Computed values

[hybrid DFT (HSE06)] orthorhombic Ag3AsS4 (space group Pmn21, #31): average volume per atom = 23.0 A^3/atom [expt.: volume 22.33 Å³/atom (diffraction)]
[SG4] cubic VMo3 (space group Fm-3m, #225), at 5 GPa: average volume per atom = 14.5 A^3/atom
[SevenNet-l3i5 (machine-learned potential)] LuScCu2O2Se2 (space group P4mm), at 20 GPa: average volume per atom = 13.4 A^3/atom
[MACE-MPA-0 (machine-learned potential)] cubic Ir7In (space group Fm-3m, #225): average volume per atom = 14.9 A^3/atom
[DFT (PBEsol)] NaLiZnS2 (space group P3m1): average volume per atom = 17.9 A^3/atom
[DFT (r2SCAN)] tetragonal ordered SnHgSe0.5Te1.5 (space group I4/mmm, #139): average volume per atom = 28.9 A^3/atom
[MACE-MPA-0 (machine-learned potential)] monoclinic ordered Mg0.5Cd0.25Zn0.25Te (space group Cm, #8), -1.5% uniaxial strain along [001]: average volume per atom = 33.9 A^3/atom
[DFT (PBEsol)] Sc2Ni2Ge3 (space group Cmcm), -1.5% biaxial strain in the (001) plane: average volume per atom = 15.1 A^3/atom
[PET-OMat-S (machine-learned potential)] monoclinic ordered Hf0.5Zr1.5NiGeSi (space group Cm, #8): average volume per atom = 16.4 A^3/atom
[DFT (r2SCAN)] hexagonal Hf3Zr3PtSb2 (space group P-62m, #189), +1% biaxial strain in the (0001) plane: average volume per atom = 21.8 A^3/atom
[hybrid DFT (HSE06)] CsPbInCl6 (space group P312), -1.5% biaxial strain in the (0001) plane: average volume per atom = 37.4 A^3/atom
[MACE-MPA-0 (machine-learned potential)] B2 RhAl (space group Pm-3m), +1.5% biaxial strain in the (001) plane: average volume per atom = 13.8 A^3/atom
[SOGGA] hexagonal ScFeSb (space group P63mc, #186), spins alternating (11-20) planes: average volume per atom = 17.6 A^3/atom
[SevenNet-l3i5 (machine-learned potential)] orthorhombic TaHf2P3 (space group Immm, #71), at 3 GPa: average volume per atom = 17.0 A^3/atom
[HSE06+D3] rhombohedral N (space group R-3c, #167), at 1 GPa (remark: doubtful: the pseudopotential, basis or grid may have caused an error): average volume per atom = 18.0 A^3/atom
[hybrid DFT (HSE06)] orthorhombic PbHg3S2Se2 (space group Pmm2, #25), Aem2 order: average volume per atom = 30.0 A^3/atom